Computed values

Within PET-OMat-S (machine-learned potential), PtPd3Si2Ge2 in Cmc21 is found to have a volume per atom of 16 Å³/atom.
Within PBE+D3(BJ), the cubic InP(110) surface in F-43m, cubic (slab thickness = 6.2 Å) is found to have an electron affinity (EA) of 4.3 eV. Experimentally, it has an electron affinity of 4.4 eV ((110) face, derived from the photoelectric threshold).
Within PBEsol, the (001) surface of Au4Ag in C2/m (18.4 Å film) is found to have a surface energy σ of 1.2 J/m².
Within WC, the MnCo2(0001) surface in P-3m1, trigonal (slab thickness = 6.0 Å) (remark: doubtful) is found to have a DOS at EF of 1.497 states/eV per atom.
Within HSE06@PBE, a slab model of the (001) surface of MgSiO3 (about 7 Å thick, with sulfur in place of the outermost oxygen) is found to have an electron affinity (EA) of 3.9 eV.
Within HSE06@PBE, Bi2Sb2S3TeSe2 in Pm, monoclinic is found to have a calculated band gap of 0.9 eV.
Ag6AsPS6 in R3, rhombohedral was studied in PBEsol, where its D_calc equals 5.522 g/cm^3, its average nearest-neighbor distance equals 2.310 Å, its lattice parameter along the a axis equals 10.58 Å, its c-axis length equals 8.805 Å, its average distance from As to its 3 nearest neighbors equals 2.298 Å and its average distance from P to its 3 nearest neighbors equals 2.156 Å.
A slab model of the (010) surface of CaSb2 (about 9 Å thick, with lanthanum in place of the outermost calcium) was studied in PBEsol (remark: doubtful), where its density of states N(E) averaged over approximately EF ± 0.2 eV equals 0.439 states/eV per atom.
AuCuSn2 in P-3m1, trigonal was studied in PET-MAD-S 1.6 (machine-learned potential), where its G_VRH equals 27.61 GPa, its Hill Young's modulus EH equals 74.50 GPa, its elastic stiffness coefficient c11 equals 111.1 GPa, its elastic stiffness coefficient c12 equals 71.69 GPa, its elastic stiffness coefficient c13 equals 56.21 GPa and its elastic stiffness coefficient c33 equals 154.4 GPa.
B substituting for Si (site 2 of 3) in Ge2Si3 in C2/m (16.7% B) was studied in LAK, where its calculated widest gap in the density of states around EF equals 0.329 eV and its calculated energy of the lowest unoccupied state relative to the highest occupied state equals 0.000 eV.
A Ga substitutional on Si (GaSi) in ordered Sn0.375Si0.125Ge0.5 in P-43m, cubic (1 in every 4 substituted) was studied in PBEsol, where its substitution energy equals -0.2 eV.
the SbTe(10-10) surface in P-3m1, trigonal (slab thickness = 12.4 Å) was studied in PW91 (remark: doubtful: it includes the strain energy of another functional's geometry), where its surface energy σ equals 0.4 J/m².
Within MACE-MPA-0 (machine-learned potential), a Ge substitutional on Si (GeSi) (site 1 of 2) in MgZnSi2O6 in R3, rhombohedral (1 in every 8 substituted) is found to have a substitution energy of 3.0 eV.
A neutral Bi monovacancy (VBi) (site 2 of 3) in α-Bi2SeO5 in Aem2, orthorhombic (32-atom supercell) was studied in PBEsol+D3, where its calculated widest gap in the density of states around EF equals 1.699 eV and its calculated energy of the lowest unoccupied state relative to the highest occupied state equals 0.638 eV.
The (100) surface of AuCuAl2 in P21/m (6.2 Å film) was studied in PBEsol, where its surface energy σ equals 1.3 J/m².
Within PBE+D3(BJ), a sheet of Zn2Sn2Se3Te3 in Cm (1 layer) is found to have an average nearest-neighbor distance of 2.597 Å, a separation of the outermost nuclei along the surface normal of 5.301 Å, a lattice parameter along the a axis of 3.959 Å and a b-axis lattice constant of 9.968 Å.
Si substituting for Al in In2AlAs3 in I-4m2 (1 in 5) was studied in PBE+D3 (remark: doubtful: it includes the strain energy of another functional's geometry), where its substitution energy equals 1.7 eV.
Within PBEsol, B12P6As3BiSb2 in Pm, monoclinic is found to have a heat of formation of 0.0 eV per atom.
Within LDA, a freestanding sheet of In5GaSe6 in Cm, monoclinic (1L) (remark: doubtful) is found to have an ionization potential of 5.8 eV.
Within PET-MAD-S 1.6+D3(BJ) (machine-learned potential), YScN2 in P4/nmm, tetragonal is found to have a lowest q = 0 optical phonon frequency ν_opt (minus sign if imaginary) of 136.2 cm^-1.
SnAu2Ag4In5 in Cm, monoclinic was studied in PBE, where its volume per atom equals 22 Å³/atom.
Within rev-vdW-DF2, a freestanding sheet of ordered W0.5Mo0.5O3 in Pmc2_1, orthorhombic (1L) (remark: doubtful) is found to have an electron affinity (EA) of 7.8 eV.
Within PBE, Cs2H4AsPO8 in Pm, monoclinic is found to have an average distance from As to its 4 nearest neighbors of 1.723 Å and an average distance from P to its 4 nearest neighbors of 1.561 Å.
A S substitutional on Cl (SCl) in PbFCl-type SrFCl (1 in every 8 substituted) was studied in r2SCAN, where its net spin magnetic moment per cell equals 0.999 Bohr magnetons and its largest local spin magnetic moment μ_spin equals 0.515 Bohr magnetons.
Y4O4BrCl3 in I4mm, tetragonal was studied in PBE (remark: doubtful), where its directionally averaged hole effective mass (harmonic mean) equals 1.171 m_e.
Within PBEsol, SrBi2O6 in P-31m, trigonal is found to have a lattice parameter along the a axis of 5.581 Å, a c-axis length of 5.345 Å, a D_calc of 6.929 g/cm^3, an average nearest-neighbor distance of 2.170 Å and an average distance from Bi to its 6 nearest neighbors of 2.123 Å. Experimentally, it has a = 5.541, c = 5.34 Å (diffraction).
Within PBE+D3(BJ), Ba3Zn2As4 in C2/m, monoclinic (remark: doubtful: it includes the strain energy of another functional's geometry) is found to have a heat of formation of -0.9 eV per atom.
zinc-blende GaN was studied in GFN1-xTB (tight binding), where its bulk elastic modulus equals 98 GPa. As measured, GaN (4-coordinated) has a bulk modulus of 189 GPa.
Within PET-OMAD-S (machine-learned potential), the hcp Ag(0001) surface in P6_3/mmc, hexagonal (slab thickness = 4.7 Å) is found to have a surface energy σ of 1.0 J/m². When Ag (Fm-3m) is measured, the mean surface energy is 1.086 J/m².
ordered Sn0.125Ge0.875 in P-43m, cubic was studied in PBE, where its calculated band gap equals 0.0 eV. As measured, Sn0.125Ge0.875 (alloy, Fd-3m) has a band gap of 0.46 eV (film, 295 K, photoluminescence peak).
The (001) surface of SnGe in Pmma (6.3 Å film, hydrogen-capped) was studied in rVV10, where its calculated min. direct gap equals 0.379 eV.
Within PW91, zinc-blende Si0.5Ge0.5 in F-43m, cubic is found to have a maximum phonon frequency at Γ (simulation cell) of 397.6 cm^-1.